RPBE predicts that FeInO$_{3}$ (R$\bar{3}$c) has a total magnetic moment per atom of 0.54 Bohr magnetons per atom.
GGA-PBE gives Ni$_{6}$FeMn (P4/mmm) (-1.2% biaxial strain in the (001) plane) a total magnetic moment per atom of 1.22 Bohr magnetons per atom.
rigid-ion Morse (force field) predicts that BaTiO3 (Amm2) (+1.2% biaxial strain in the (001) plane) (remark: doubtful) has a strain-induced change in total energy of 3.858 meV/atom and a half-trace of the in-plane stress tensor (compression negative) of 3.966 GPa.
GGA-PBE predicts that La$_{2}$NP (R$\bar{3}$m) (-3% biaxial strain in the (0001) plane) has a volume of 22.0 Å³ per atom.
SevenNet-0 (machine-learned potential) gives AlLiO$_{2}$ (R$\bar{3}$m) a volume of 10.0 Å³ per atom. Experimentally, AlLiO2 (P41212) has a volume of 10.43 Å³/atom (345 K, diffraction).
EAM (force field) gives CuPt$_{2}$Co (P2/m) an incompressibility of 213 GPa.
PBE+D3(BJ) gives BiCuO$_{2}$ (P4mm) a ρ of 8.990 g/cm^3, a mean distance to the closest neighbouring atom of 2.122 Å, an a-axis lattice constant of 4.052 Å, a lattice constant c of 3.425 Å and a mean Cu-site bond distance (CN = 4) of 2.054 Å.
GGA-PBE predicts that YHfC4 (Pmmm) has a density of electronic states g(E) within roughly 0.2 eV on either side of the Fermi level of 0.207 states/eV per atom.
GGA-PBE predicts that In2Sn5 (C2/m) (-1% uniaxial strain along [100]) has an a-axis lattice constant of 4.778 Å, a lattice parameter b of 4.395 Å, a lattice constant c of 18.78 Å, a ρ of 6.948 g/cm^3, a mean distance to the closest neighbouring atom of 3.233 Å and a d$_{min}$(In–first shell) of 3.246 Å.
GGA-PBEsol predicts that Sr2HfGeO6 (Fm-3m) (at 5 GPa) has an incompressibility of 209 GPa.
HSE06@PBE gives a 2D form of In$_{2}$Cd$_{2}$O$_{5}$ a calculated band-gap energy of 2.04 eV.
GGA-PBEsol predicts that NiCu$_{5}$Ti$_{4}$ (P4/mmm) (remark: doubtful) has a density of electronic states g(E) within roughly 0.2 eV on either side of the Fermi level of 0.990 states/eV per atom and a maximum site-projected spin moment of 0.514 Bohr magnetons.
RPBE predicts that Ni$_{5}$CuFe$_{2}$ (Pmmm) has a density of electronic states g(E) within roughly 0.2 eV on either side of the Fermi level of 0.724 states/eV per atom, a spin polarization around the Fermi energy of -51.82 % and a maximum site-projected spin moment of 2.948 Bohr magnetons.
r²SCAN predicts that SrRuO3 (I4/mcm) has a density of electronic states g(E) within roughly 0.2 eV on either side of the Fermi level of 0.271 states/eV per atom, a spin polarization around the Fermi energy of -89.24 % and a maximum site-projected spin moment of 1.137 Bohr magnetons. Experiment gives SrRuO3 (Pnma) an ordered moment of 1.4 μB (for Ru, neutron powder diffraction).
SevenNet-0 (machine-learned potential) gives Ti$_{2}$Zr (P6/mmm) (+1.5% biaxial strain in the (0001) plane, other dimensions held) (remark: without LO-TO splitting) a highest phonon wavenumber at q = 0 (without LO–TO splitting) of 124 cm⁻¹.
GGA-PBEsol predicts that IrO2 (P42/mnm) (+1.5% biaxial strain in the (001) plane) has a density of electronic states g(E) within roughly 0.2 eV on either side of the Fermi level of 0.499 states/eV per atom, a strain-induced change in total energy of 6.362 meV/atom and a half-trace of the in-plane stress tensor (compression negative) of 6.562 GPa.
revTPSS predicts that PbGeSTe (R3m) has a volume of 26.6 Å³ per atom.
PBE+D3(BJ) gives MgSnO2 (I4mm) a formation energy per atom of -1.91 eV atom⁻¹.
PET-OMat-S (machine-learned potential) predicts that CrLaGe$_{2}$ (Cmcm) has a volume of 21.7 Å³ per atom.
BLYP gives NbCo2Al (P4/mmm) a density of electronic states g(E) within roughly 0.2 eV on either side of the Fermi level of 0.750 states/eV per atom and a Fermi velocity averaged over the Fermi surface of 3.799 10⁵ m/s.
rigid-ion Morse (force field) predicts that Sn$_{3}$SrBa$_{2}$O$_{9}$ (P4/mmm) has a volume of 13.8 Å³ per atom.
GGA-PBEsol predicts that Ni$_{3}$Sb (Pm$\bar{3}$m) has a frequency of the lowest Γ-point optical mode (negative values denote imaginary frequencies) of 149.4 cm⁻¹.
GGA-PBE predicts that SnGe$_{7}$ (Pmm2) (+0.8% biaxial strain in the (001) plane) has an a-axis lattice constant of 4.179 Å, a lattice parameter b of 13.75 Å, a lattice constant c of 7.156 Å, a ρ of 5.067 g/cm^3, a mean distance to the closest neighbouring atom of 2.528 Å and a d$_{min}$(Sn–first shell) of 2.618 Å.
LDA predicts that AlRuLa$_{2}$O$_{6}$ (P4/mmm) has a density of electronic states g(E) within roughly 0.2 eV on either side of the Fermi level of 0.279 states/eV per atom.